Simulation summary

PBEsol predicts that tetragonal TiWCu [No. 129] has a compression modulus of 197 GPa. SG4 gives rock-salt hafnium nitride [No. 225] a volume per atom of 11 Å³ per atom. When it is measured, the volume is 11.53 Å³/atom (diffraction). r²SCAN+D3(BJ)+SOC gives rhombohedral SrRuZnH$_{6}$ [No. 160] a calculated E$_{gap}$ of 2.5 eV. sX-LDA predicts that cubic ordered FeSi$_{0.25}$Ge$_{0.75}$ [No. 229] has a calculated E$_{gap}$ of 0.0 eV. PBEsol gives orthorhombic ordered Ga$_{0.5}$Al$_{0.5}$N [No. 26] (biaxially strained by -3% in the (001) plane) a volume per atom of 10 Å³ per atom. mBEEF gives rhombohedral GaBAs$_{2}$ [No. 160] (biaxially strained by -0.5% in the (10-10) plane) an energy relative to the unstrained structure of 1.561 meV atom⁻¹ and an average in-plane stress (tensile positive) of -1.087 GPa. HSE06 predicts that cubic RuNiZnGa [No. 216] has a calculated E$_{gap}$ of 0.0 eV. PET-OMAD-S (machine-learned potential) predicts that tetragonal Zr$_{3}$Pd$_{4}$P$_{4}$ [No. 121] has a ΔE$_{f}$ of -0.9 eV atom⁻¹. HSE06 predicts that monoclinic Rb$_{2}$NaRhI$_{4}$Br$_{2}$ [No. 12] has a calculated E$_{gap}$ of 2.3 eV. MACE-MPA-0 (machine-learned potential) predicts that hexagonal Lu$_{3}$Y$_{2}$GaN$_{6}$ [No. 187] has a Voigt–Reuss–Hill shear modulus of 46.35 GPa, an E$_{VRH}$ of 123.3 GPa, an elastic stiffness constant C$_{11}$ of 155.8 GPa, an elastic stiffness constant C$_{12}$ of 119.0 GPa, an elastic stiffness constant C$_{13}$ of 71.10 GPa and an elastic stiffness constant C$_{33}$ of 257.9 GPa. PBEsol predicts that trigonal Ge$_{6}$STe$_{5}$ [No. 164] has a minimum optical phonon frequency ω$_{min}$ at the Γ point (imaginary modes negative) of -105.0 cm-1. LDA gives KScTe2 [P63/mmc] a minimum optical phonon frequency ω$_{min}$ at the Γ point (imaginary modes negative) of 34.53 cm-1. MACE-MPA-0 (machine-learned potential) predicts that trigonal CoNi$_{3}$Mn$_{2}$ [No. 156] has a minimum optical phonon frequency ω$_{min}$ at the Γ point (imaginary modes negative) of 69.39 cm-1. HSE06 gives Cs4K2Rb2Se3S [Fmm2] a calculated E$_{gap}$ of 2.6 eV. r²SCAN+D3(BJ)-ATM gives tetragonal YTiInAl [No. 99] (lattice fixed to that of YScInAl) an electronic density of states near the Fermi level (within about 0.2 eV) of 0.513 states/eV per atom, a ⟨v$_{F}$⟩ of 3.551 10⁵ m/s, a spin polarization ratio near the Fermi energy of 9.91 % and a largest single-site spin moment (m$_{max}$) of 1.205 μ_B. HSEsol predicts that Nb3MoW [Cmcm] has a calculated E$_{gap}$ of 0.0 eV. HSE06+BSE gives GaY4N5 [Imm2] a refractive index at 589 nm including excitonic effects of 2.649. bond-order (force field) gives CdZn4Te5 [P3m1] a volume per atom of 29 Å³ per atom. PBEsol predicts that tetragonal TaAsP [No. 129] has a ΔE$_{f}$ of -0.5 eV atom⁻¹. r²SCAN+SOC predicts that monoclinic Pb$_{2}$Cd$_{2}$S$_{3}$Te [No. 6] (uniaxial strain ε = +1.5% along [010]) has an energy relative to the unstrained structure of 0.724 meV atom⁻¹ and a uniaxial stress (tension positive) of 0.507 GPa. sX-LDA gives cubic ZrPd$_{2}$Cd [No. 225] an electronic density of states near the Fermi level (within about 0.2 eV) of 0.646 states/eV per atom and a ⟨v$_{F}$⟩ of 5.055 10⁵ m/s. optB86b-vdW predicts that triclinic K$_{2}$Sb$_{2}$STe$_{2}$Se [No. 1] has a harmonic average of the effective mass of holes over crystal directions of 0.934 mₑ. LDA gives AlNbO4 [Cmmm] a m$_{e}$* of 0.84 mₑ. optB88-vdW predicts that orthorhombic GaAl$_{2}$Bi$_{3}$ [No. 44] has a volume per atom of 34 Å³ per atom.